Calculated properties

C14 TiCr$_{2}$, (0001) plane strained biaxially by -2% by DFT-r2SCAN => density of states within about 0.4 eV of the Fermi level 0.705 states/eV per atom, energy relative to the unstrained cell 11.36 meV/atom, mean in-plane stress, positive in tension -6.724 GPa
Mg$_{3}$BN$_{3}$ (P4/mmm) by MS1 => volume 11 Å³ per atom [measured: Mg3BN3 (P63/mmc): volume = 12.46 Å³/atom (diffraction)]
NaLiZnTe$_{2}$ (P3m1) by TASK => mean electron mass 0.19 electron masses
NaKIn$_{2}$O$_{2}$ (Cm) by MS-PBEl (remark: doubtful: it includes the strain energy of another functional's geometry) => energy of formation -1.0 eV per atom
Sn$_{3}$Ti$_{2}$Se$_{7}$Te$_{3}$ (P3m1) by vdW-DF2 => density of states within about 0.4 eV of the Fermi level 0.416 states/eV per atom
CaCu$_{3}$Si$_{2}$ (C2/m) by BEEF-vdW => density of states within about 0.4 eV of the Fermi level 0.403 states/eV per atom
LaCuGa (P6$_{3}$/mmc) by DFT-HSE06 (remark: doubtful: it includes the strain energy of another functional's geometry) => energy of formation -0.5 eV per atom
Sc$_{2}$NaAgTe$_{4}$ (Ima2) by DFT-PBEsol (remark: doubtful) => mean electron mass 0.63 electron masses
Ti2Fe (I4/mmm) by DFT-r2SCAN => volume 14 Å³ per atom
Mg$_{2}$Y$_{3}$In (P-3m1) by DFT-PBEsol => density of states within about 0.2 eV of the Fermi level 0.939 states/eV per atom, shear modulus (Hill average) 30.22 GPa, Young's modulus (Hill average) 76.04 GPa, elastic constant C11 110.6 GPa, elastic constant C12 31.29 GPa, elastic constant C13 16.52 GPa
Ba$_{4}$Hg$_{2}$AsP$_{3}$ (P1), 44% unlike-species pairs, P1 ordering by DFT-HSE06 => energy relative to the Cm order with 44% unlike pairs 3.584 meV/atom
Ba3P2O8 (R-3m) by DFT-r2SCAN => volume 15 Å³ per atom [measured: volume = 14.63 Å³/atom (300 K, diffraction)]
BaLaMn$_{2}$S$_{5}$ (P4/mmm), P = 8 GPa by DFT-PBEsol => lattice constant a 4.503 Å, lattice constant c 8.279 Å, density 5.404 g/cm³, mean distance to the nearest neighbour 2.407 Å, shortest distance from S to its first shell of neighbours 2.196 Å, longest distance from S to its first shell of neighbours 2.260 Å
PdNb$_{2}$S$_{6}$ (C2/m), P = 1.5 GPa by r2SCAN+D3(BJ) => longest distance from S to its first shell of neighbours 2.599 Å, change in volume -3.379 %
Pd$_{7}$Al (I4/mmm), (001) plane strained biaxially by +0.8% by GFN1-xTB (tight binding) => energy relative to the unstrained cell 0.805 meV/atom, mean in-plane stress, positive in tension 0.544 GPa
MgZrPd$_{2}$ (P4/mmm) by HSE03 (remark: without LO-TO splitting) => top optical phonon 256 cm⁻¹
CrCo$_{8}$ (I4/mmm) by DFT-PBEsol (remark: doubtful) => net moment 1.0 μB per atom
AgAlGeSe4 (I-4) by DFT (LDA) (remark: doubtful) => mean electron mass 0.46 electron masses
CoNi$_{3}$GeSi$_{3}$ (R3), (0001) plane strained biaxially by +1.5% by DFT-HSE06 => volume 11 Å³ per atom
N-Nb2O5 (C2/m) by DFT-r2SCAN => mean electron mass 0.69 electron masses [measured: Nb2O5 (α): electron mass = 4 m_e (oxygen-deficient, n-type, Seebeck effect)]
PuRh3 (Pm-3m) by DFT-r2SCAN => lattice constant a 3.969 Å, density 14.68 g/cm³, mean distance to the nearest neighbour 2.807 Å, shortest distance from Pu to its first shell of neighbours 2.807 Å, longest distance from Pu to its first shell of neighbours 2.807 Å [measured: a = 4.01 Å (AuCu3 type, polycrystal, 298 K, X-ray powder diffraction)]
HfPtO$_{4}$ (Cmmm), input structure: Cmmm, No. 65 by sX-LDA (remark: doubtful: it includes the strain energy of another functional's geometry) => energy relative to the I41md structure -18.85 meV/atom
TaAg$_{2}$ (Immm) by LAK (remark: doubtful) => density of states within about 0.2 eV of the Fermi level 0.252 states/eV per atom
WTaCo$_{3}$Ir (R3m) by mBEEF => density of states within about 0.2 eV of the Fermi level 1.097 states/eV per atom